DFT results

According to PBE+U, F_{N} in rock-salt TiN (1 in 16) has a density of states within about 0.4 eV of the Fermi level of 0.396 states/eV per atom.

According to PBEsol, Ag_{Hg} (next to 1 S and 3 Te) in trigonal Hg2STe (space group P3m1, No. 156) (1 in 18) has a lattice constant a of 4.345 Å, a lattice constant c of 7.248 Å, a mean distance from the doped site to its 4 nearest neighbours of 2.632 Å and a change in volume per atom of -1.143 %.

According to PBEsol+D3(BJ), rhombohedral AgBiS2 (space group R-3m, No. 166) has a calculated widest gap near the Fermi level of 0.440 eV and a calculated gap between filled and empty levels of 0.440 eV. When AgBiS2 (cubic distorted rocksalt, Fm-3m) is measured, the optical gap is 0.9 eV (bulk).

At the PBEsol level, neutral O_{i} in tetragonal LiBSiO4 (space group I-4, No. 82) (35-atom cell) shows a largest shift of a host atom of 0.391 Å.

At the rVV10 level, rock-salt CdO (remark: doubtful) shows a longitudinal speed of sound in a polycrystal of 4.945 km/s, a transverse speed of sound in a polycrystal of 2.407 km/s and an elastic Debye temperature of 336.2 K. When it is measured, the Debye temperature is 415 K (cubic).

At the MACE-MPA-0 (machine-learned potential) level, the (10-10) facet of trigonal BaSr2O3 (space group P-3m1, No. 164) (9.6 Å film) shows a surface energy of 1.20 J/m2.

At the PBE level, S substituting for P in Li2Zn2PAs (space group R3m) (under +1.2% of biaxial strain in the (0001) plane ({111} on the underlying cubic axes), 1 in 4) shows a substitution energy of 0.19 eV.

At the PBEsol level, monoclinic ZrHfO4 (space group P2_1/m, No. 11) shows a lattice constant a of 5.783 Å, a lattice constant b of 3.445 Å and a lattice constant c of 7.355 Å.

At the LDA level, a two-dimensional structure of monoclinic WReS4 (space group Cm, No. 8) (1 layer) (remark: doubtful: it includes the strain energy of another functional's geometry) shows an energy of formation of -0.69 eV/atom.

At the LDA level, Al3InN4 (space group Pm-3m) shows a lattice constant a of 4.224 Å.

At the rigid-ion Morse (force field) level, Ti2ZrSnO8 (space group I-4) shows a volume of 11.1 Å³/atom.

According to PBE+D3(BJ), Cl_{O} (next to 3 W) in hexagonal WMoO4 (space group P-6m2, No. 187) (25% Cl) (remark: doubtful) has a net spin moment of the cell of 0.158 μB and a largest spin moment on one atom of 0.073 μB.

According to PBE, the (0 0 1) facet of monoclinic Sr2HfZrO6 (space group P2_1/c, No. 14) (8.8 Å film) has a mean distance to the nearest neighbour of 2.122 Å, a distance between the film's outermost nuclei of 7.705 Å and a shortest distance between two atoms of 1.920 Å.

According to LDA, tetragonal perovskite SrSnO3 has an energy of formation of -2.70 eV/atom.

According to PET-MAD-S 1.6 (machine-learned potential), orthorhombic TiPtSi2 (space group Pmn2_1, No. 31) has a lowest optical phonon at the zone centre (negative if imaginary) of 96.05 cm⁻¹.

At the PBEsol level, the (11-20) surface of SnSiGe2 (space group P3m1) (6.2 Å film, hydrogen-capped) shows a distance between the film's outermost nuclei other than H of 4.284 Å and a shortest distance between two atoms other than H of 2.402 Å.

At the PBE level, tetragonal NbTiO4 (space group I-4m2, No. 119) shows a density of states within about 0.2 eV of the Fermi level of 0.581 states/eV per atom, a spin polarisation near the Fermi level of 73.27 % and a largest spin moment on one atom of 0.411 μB.

At the r2SCAN level, monoclinic Mo6C5 (space group C2/m, No. 12) shows a lattice constant a of 5.362 Å, a lattice constant b of 9.347 Å and a lattice constant c of 5.305 Å.

According to HSE06@PBE, the (11-20) surface of GaAlO3 (space group R3c) (7.3 Å film) has an ionization energy of 8.38 eV.

According to PBE+D3, P substituting for S (4-fold site) in PbSbS2Br (space group C2/m) (1 in 12) (remark: doubtful: it includes the strain energy of another functional's geometry) has a substitution energy of 1.72 eV.

At the HSE03 level, monoclinic Al3SbP2 (space group Cc, No. 9) shows a calculated band gap of 1.70 eV.

According to PBEsol, the (100) surface of TiVO4 (space group Cmmm) (9.6 Å film) has a work function of 5.74 eV.

At the LDA level, a sheet of BN (space group P-6m2) (4 layers) shows a calculated band gap of 4.19 eV. Measurements on BN (P-6m2) find an optical gap of 6.1 eV (film, 1 layer, 10 K, deep-UV reflectance and photoluminescence).

According to PBE, a neutral Pt vacancy in PtSi4 (space group P4/nbm) (40-atom cell) has a density of states within about 0.4 eV of the Fermi level of 0.380 states/eV per atom.